Calculated properties

At the HSE06+D3(BJ) level, V3Se4Te2 (P3m1) shows a computed band gap of 0.0 eV.
At the HSE06 level, ordered Hf0.5Zr0.5Fe2 (F-43m) (-1% strain applied along the [001] axis) shows a computed band gap of 0.0 eV.
According to DD-RSH-CAM, Ruddlesden-Popper Ba2ZrO4 (I4/mmm) (+4.5% shear strain between [001] and [100]) has a computed band gap of 5.8 eV.
At the HLE17 level, LaYNi4Ga2 (P-6m2) (+3.6% biaxial strain in the (0001) plane, other dimensions held) shows a computed band gap of 0.0 eV.
At the MS-PBEl level, MnPdCoFe3 (P3m1) shows a computed band gap of 0.0 eV.
According to DD-r2SCANH, ordered Cs1.5K0.5AgAs (Pm) has a computed band gap of 2.0 eV.
According to r2SCAN+D3(BJ), BiCuSb (I4mm) has a computed band gap of 0.0 eV.
At the PBEsol+D3(BJ) level, SiCl4 (I-43m) shows a computed band gap of 6.1 eV.
According to DSH, SiC2N4 (Pn-3m) (+1% biaxial strain in the (001) plane) (remark: doubtful: the step to a band edge, which was taken from another method's bands, may not hold here) has a computed band gap of 7.4 eV.
At the HSEsol+SOC level, InPd2Hf (P4/mmm) (biaxially strained by +1.6% in the (001) plane) shows a computed band gap of 0.0 eV. Experimentally, unstrained InPd2Hf (Heusler, Fm-3m) has a band gap of 0 eV (a metal, no gap).
At the HSE06 level, ZnHg2Cd3Se6 (P3m1) (using the Cd3Hg2ZnS6 cell parameters) shows a computed band gap of 1.0 eV.
According to PBEsol, Au5Li (P2/m) has a computed band gap of 0.0 eV.
At the rVV10 level, SiTe (C2) (+1% uniaxial strain along [100], other dimensions held) (remark: doubtful: the gap is so narrow that the bands may be crossed or inverted) shows a computed band gap of 0.1 eV. In the lab, unstrained SiTe (amorphous) shows an optical gap of 1.24 eV (mobility edge to mobility edge transition, pump-probe reflectivity).
According to r2SCAN+rVV10, ordered Sn0.5Ge0.5Se (Pmn21) has a computed band gap of 0.8 eV.
According to HSE06, SiC7 (Cm) has a computed band gap of 2.8 eV.
According to rev-vdW-DF2, A15 Zr3Au (Pm-3n) has a computed band gap of 0.0 eV. Experimentally, Zr3Au (Pm-3n) has a band gap of 0 eV (a metal, no gap).
According to r2SCAN, CH5NS2 (Pc) (under an applied pressure of 4 GPa) has a computed band gap of 1.5 eV.
At the vdW-DF2 level, Al4CuSb4Te (Cm) shows a computed band gap of 0.0 eV.
At the r2SCAN level, Cu3Pd3C2 (R32) shows a computed band gap of 0.0 eV.
According to SOGGA11, VHf2TiO8 (C222) (using the TiHf2NbO8 cell parameters) has a computed band gap of 0.0 eV.
At the SCAN level, In3Ir3NbTa2 (Amm2) shows a computed band gap of 0.0 eV.
According to GFN1-xTB (tight binding), 87R-SiC (R3m) (-0.75% strain applied along the [1-100] axis) has a computed band gap of 2.2 eV. In the lab, unstrained SiC (hexagonal, P63mc) shows a band gap of 3.0 eV (293 K).
According to HSE06, ErCoC (P42/mmc) (-0.8% uniaxial strain along [100]) has a computed band gap of 0.0 eV.
At the PBEsol level, Cu3Ag2Rh (P3m1) shows a computed band gap of 0.0 eV.
At the PBEsol+DMFT level, Ni2PtFe2Mn (P4mm) shows a computed band gap of 0.0 eV.
According to r2SCAN, WC-type NbN (under an applied pressure of 1.5 GPa) has a computed band gap of 0.0 eV. When NbN (Fm-3m) at ambient pressure is measured, the band gap is 0 eV (a metal, no gap).
According to MS1, Ag2BeSiS4 (C2) (I-4 ordered phase) has a computed band gap of 2.7 eV.
At the HSE06 level, BaCaSnAs2 (Cmc21) shows a computed band gap of 1.0 eV.
At the PBEsol level, GaHg2NaS4 (I-42m) (using the AgHg2GaS4 cell parameters) shows a computed band gap of 0.9 eV.
According to SCAN0, NiSrO3 (P63mc) (biaxially strained by -1.5% in the (11-20) plane) has a computed band gap of 4.1 eV.
According to HISS, SnNbTiHf (P4mm) (biaxially strained by -1.6% in the (001) plane) has a computed band gap of 0.0 eV.
According to r2SCAN0, CO2 (Pnma) (initial space group Pna21) has a computed band gap of 9.5 eV.